* NaO2Sc (space group R-3m), strontium dopant on a sodium site, +4.5% biaxial strain in the (0001) plane, 1/7 doping: PBE (remark: doubtful: it includes the strain energy of another functional's geometry) energy of substitution 0.39 eV
* CNNbTi (space group P-6m2), neutral niobium vacancy (next to 5 C), 36-atom cell, μi = μi(pure element): r2SCAN+rVV10 defect formation energy 4.70 eV
* Si2GeN4 (space group P1): PW91 (remark: doubtful: it includes the strain energy of another functional's geometry) enthalpy of mixing ΔH_mix from the P31c end members Ge3N4 and Si3N4 6.382 meV per atom
* AsPt (space group P6_3/mmc): r²SCAN DOS near EF (about ±0.4 eV) 0.471 states/eV per atom
* Pb6S3Se2Te (space group C2/m): PBEsol (remark: doubtful: the gap is so narrow that the bands may be inverted) effective mass of electrons 0.11 m0
* CdHgS4Zn2(010) slab (space group Cm), 9.9 Å thick layer: r²SCAN (remark: doubtful: it includes the strain energy of another functional's geometry) surface energy γ 0.31 J m⁻²
* PtS4Se4Sn3 (space group C2/m): HSE06@PBE calculated electronic band gap 0.83 eV
* GaInSSe (space group R3m): r2SCAN+D4 effective mass of electrons 0.14 m0
* InGa5As2Sb4 (space group P3m1), neutral As vacancy (next to 1 Ga and 3 In), 36-atom cell, from the pure elements: PBEsol+D3(BJ) (remark: doubtful: it includes the strain energy of another functional's geometry) defect formation energy 2.42 eV
* As2Ga3Sb(100) slab (space group I-4m2), 4.1 Å thick layer: PBEsol surface energy γ 0.52 J m⁻²
* CaO4Rh2 (space group Fd-3m): SevenNet-0 (machine-learned potential) C11 148.4 GPa, C12 155.0 GPa, C44 45.01 GPa, highest zone-center phonon frequency of the computed cell 586.8 cm^-1
* NRe3(11-20) slab (space group P-6m2), 5.6 Å thick layer: rev-vdW-DF2 DOS near EF (about ±0.2 eV) 0.622 states/eV per atom
* HfPtSi(010) slab (space group Pnma), 7.7 Å thick layer: PET-OMAD-S (machine-learned potential) surface energy γ 2.33 J m⁻²
* Cd4HgS5 (space group R3m): PBEsol C13 44.29 GPa, C33 95.38 GPa, C44 14.78 GPa, Poisson's ratio (Hill) 0.373, longitudinal sound speed in the polycrystalline material 3.954 km s⁻¹, isotropic aggregate VS 1.782 km s⁻¹
* AgIr (space group P4/mmm): PBEsol (remark: doubtful: it includes the strain energy of another functional's geometry) alloy formation energy referenced to the Fm-3m phases of iridium and silver 591.0 meV per atom
* Al2GaIn3N6 (space group P3m1), neutral antisite indium on the aluminum sublattice (site 2 of 2), 36-atom cell, μi = μi(pure element): SevenNet-0 (machine-learned potential) defect formation energy 2.41 eV
* PTaC2 (space group R3m), (11-20) surface, 15.2 Å film: r2SCAN+SOC (remark: doubtful: the cells may differ in a second way, such as a distortion that only some of them made, so their differences needn't come from the stated change) DOS near EF (about ±0.2 eV) 0.429 states/eV per atom
* Mg2Cu2SnSb (space group Pmn21), (100) surface, 8.7 Å film: vdW-DF-cx (remark: doubtful: it includes the strain energy of another functional's geometry) surface energy γ 1.12 J m⁻²
* beta′-AgZn, neutral silver vacancy, silver-rich, 32 atoms/cell: PET-OMAD-S (machine-learned potential) defect formation energy 0.72 eV
* beta-N4Si3: HSE06@PBE calculated electronic band gap 5.78 eV [observed: N4Si3 (amorphous): band gap 5.0 eV (stoichiometric)]
* S3Se7Sn5 (space group Cm), freestanding sheet, layer count 2: PBE+D3(BJ) calculated electronic band gap 0.74 eV
* γ-GaSe (space group R3m): PBE+D3(BJ) average volume per atom 24.5 Å³/atom [observed: GaSe (P63/mmc): volume 24.13 Å³/atom (diffraction)]
* cubic K3Sb(110) slab, 8.7 Å thick layer: LDA electron affinity χ 2.89 eV [observed: K3Sb (cubic, Fm-3m): electron affinity 0.9 eV (p-type)]
* Mg6S5Se (space group P3m1), arsenic dopant on a selenium site, 1/4 substitution: r²SCAN (remark: doubtful: the moment doesn't fit the electron count, so bands are partly filled on this k-mesh) total spin magnetic moment of the cell 0.778 μB, maximum site-projected spin moment 0.264 μB